{"formula": "Y3Sc2InN6", "sg": "P3m1", "xc": "DFT-r2SCAN", "incompressibility [GPa]": 183}
{"formula": "fluorite-type PtSn2", "sg": "Fm-3m", "xc": "DFT-PBEsol", "incompressibility [GPa]": 97}
{"formula": "Si", "experiment": "bulk modulus = 98 GPa (isothermal)", "xc": "DFT-PBE", "incompressibility [GPa]": 87}
{"formula": "LaBiGa2O6", "sg": "R3", "xc": "DFT-PBE", "incompressibility [GPa]": 127}
{"formula": "Mg2ZnCl6", "sg": "C2/m", "xc": "PET-OMAD-S+D3(BJ) (machine-learned potential)", "incompressibility [GPa]": 26}
{"formula": "trigonal ordered Si0.5Sn0.5", "sg": "P-3m1, #164", "xc": "DFT-PBEsol", "incompressibility [GPa]": 56}
{"formula": "monoclinic WPt6Al6 intermetallic", "sg": "Cm, #8", "xc": "PET-OMat-S (machine-learned potential)", "incompressibility [GPa]": 145}
{"formula": "tetragonal strontium titanium zinc oxide Sr2TiZnO6", "sg": "P4/mmm, #123", "xc": "MACE-MPA-0 (machine-learned potential)", "incompressibility [GPa]": 119}
{"formula": "1T-SnSSe", "xc": "optB88-vdW", "incompressibility [GPa]": 34}
{"formula": "beta-GaSe", "sg": "P63/mmc, #194", "case": "P63/mmc symmetry prior to optimization", "experiment": "GaSe (P-6m2): bulk modulus = 34 GPa (give or take 2, by compression)", "xc": "PBE+D3(BJ)", "incompressibility [GPa]": 31}
{"formula": "orthorhombic indium aluminum phosphide InAl2P3", "sg": "Cmc21, #36", "xc": "PET-OMat-S (machine-learned potential)", "incompressibility [GPa]": 74}
{"formula": "monoclinic indium gallium arsenide In5GaAs6", "sg": "Pm, #6", "xc": "PET-OMAD-S (machine-learned potential)", "incompressibility [GPa]": 54}